{"formula": "Zn2SnSe4", "sg": "I-42m", "xc": "GGA-PBEsol", "lattice constant a [Å]": 5.596, "lattice constant c [Å]": 11.15, "density [g/cm³]": 5.379, "mean distance to the nearest neighbour [Å]": 2.468}
{"formula": "Cu2ZnSnSSe3", "sg": "P1, no. 1", "case": "ε_[001] = -0.5%, uniaxial", "xc": "r²SCAN", "lattice constant a [Å]": 5.630, "lattice constant b [Å]": 5.637, "lattice constant c [Å]": 6.842, "density [g/cm³]": 5.424, "mean distance to the nearest neighbour [Å]": 2.362, "shortest distance from Zn to its first shell of neighbours [Å]": 2.348}
{"formula": "CaSn2Te3", "sg": "P-3m1, no. 164", "case": "(0001) biaxial strain, ε = +2%", "xc": "HSE", "lattice constant a [Å]": 4.603, "lattice constant c [Å]": 10.89, "density [g/cm³]": 5.486, "mean distance to the nearest neighbour [Å]": 3.213, "shortest distance from Sn to its first shell of neighbours [Å]": 3.204, "longest distance from Sn to its first shell of neighbours [Å]": 3.230}
{"formula": "Sc5HfCu4", "sg": "P4/mmm, no. 123", "xc": "r²SCAN", "lattice constant a [Å]": 3.212, "lattice constant c [Å]": 17.63, "density [g/cm³]": 6.000, "mean distance to the nearest neighbour [Å]": 2.837}
{"formula": "Mn2Fe9Co", "sg": "P-6m2, no. 187", "xc": "GGA-PBEsol", "remark": "doubtful", "lattice constant a [Å]": 2.433, "lattice constant c [Å]": 23.15, "density [g/cm³]": 9.392, "mean distance to the nearest neighbour [Å]": 2.379, "shortest distance from Mn to its first shell of neighbours [Å]": 2.389, "longest distance from Mn to its first shell of neighbours [Å]": 2.433}
{"formula": "Si2C3", "sg": "R3m, no. 160", "case": "2 GPa", "xc": "r²SCAN", "lattice constant a [Å]": 2.806, "lattice constant c [Å]": 40.99, "density [g/cm³]": 3.286, "mean distance to the nearest neighbour [Å]": 1.729}
{"formula": "Cu2ZnGeS3Te", "sg": "P1", "case": "at 2 GPa", "xc": "HSE", "lattice constant a [Å]": 6.674, "lattice constant b [Å]": 6.721, "lattice constant c [Å]": 7.691, "density [g/cm³]": 5.013, "mean distance to the nearest neighbour [Å]": 2.307, "shortest distance from Cu to its first shell of neighbours [Å]": 2.242}
{"formula": "ordered NbS1.5Te0.5", "case": "nanosheet, uniaxial ε = -0.8% along the shortest lattice translation", "xc": "r²SCAN", "lattice constant a [Å]": 3.410, "lattice constant b [Å]": 5.964, "mean distance to the nearest neighbour [Å]": 2.523, "height between the outermost atoms [Å]": 3.510, "shortest distance from S to its first shell of neighbours [Å]": 2.455, "longest distance from S to its first shell of neighbours [Å]": 2.497}
{"formula": "SrLaCuS3", "sg": "Cmcm", "case": "-0.8% uniaxial strain along [010]", "xc": "r²SCAN", "lattice constant a [Å]": 4.062, "lattice constant b [Å]": 12.87, "lattice constant c [Å]": 10.88, "density [g/cm³]": 4.511, "mean distance to the nearest neighbour [Å]": 2.549, "shortest distance from La to its first shell of neighbours [Å]": 2.866}
{"formula": "Sc3Se2S2", "sg": "C2/m, no. 12", "xc": "r²SCAN", "lattice constant a [Å]": 13.95, "lattice constant b [Å]": 3.797, "lattice constant c [Å]": 6.576, "density [g/cm³]": 3.790, "mean distance to the nearest neighbour [Å]": 2.609, "β of the conventional cell [°]": 116.1}
{"formula": "Ga4NAs3", "sg": "Cm, no. 8", "xc": "r²SCAN", "lattice constant a [Å]": 12.59, "lattice constant b [Å]": 3.819, "lattice constant c [Å]": 6.608, "density [g/cm³]": 5.507, "mean distance to the nearest neighbour [Å]": 2.208, "β of the conventional cell [°]": 100.6}
{"formula": "SrIr2P2", "sg": "I4/mmm", "case": "+1.5% uniaxial strain along [110]", "xc": "r²SCAN", "lattice constant a [Å]": 3.970, "lattice constant c [Å]": 11.95, "density [g/cm³]": 9.422, "mean distance to the nearest neighbour [Å]": 2.544, "shortest distance from Sr to its first shell of neighbours [Å]": 3.262, "longest distance from Sr to its first shell of neighbours [Å]": 3.586}
{"formula": "ordered Zn4Al0.5Ga0.5", "sg": "C2/m, no. 12", "xc": "r²SCAN", "lattice constant a [Å]": 22.26, "lattice constant b [Å]": 2.854, "lattice constant c [Å]": 4.671, "density [g/cm³]": 6.942, "mean distance to the nearest neighbour [Å]": 2.656, "β of the conventional cell [°]": 92.42}
{"formula": "C6H8B2O4", "sg": "P-1, no. 2", "measured": "a = 4.989, b = 5.305, c = 7.368 Å (293 K, X-ray diffraction, on the paper's own axes)", "xc": "HSE06+D3", "lattice constant a [Å]": 4.913, "lattice constant b [Å]": 5.276, "lattice constant c [Å]": 7.260, "density [g/cm³]": 1.538, "mean distance to the nearest neighbour [Å]": 1.102}
{"formula": "IrRuZnGa", "sg": "F-43m, no. 216", "xc": "r²SCAN", "lattice constant a [Å]": 6.010, "density [g/cm³]": 13.11, "mean distance to the nearest neighbour [Å]": 2.603, "shortest distance from Ga to its first shell of neighbours [Å]": 2.603, "longest distance from Ga to its first shell of neighbours [Å]": 2.603}
{"formula": "C12H12N2Te2", "sg": "P-1, no. 2", "case": "ε_[001] = +1.2%, uniaxial", "xc": "r2SCAN+D3(BJ)", "lattice constant a [Å]": 6.736, "lattice constant b [Å]": 7.463, "lattice constant c [Å]": 7.758, "density [g/cm³]": 2.304, "mean distance to the nearest neighbour [Å]": 1.218, "shortest distance from H to its first shell of neighbours [Å]": 1.081}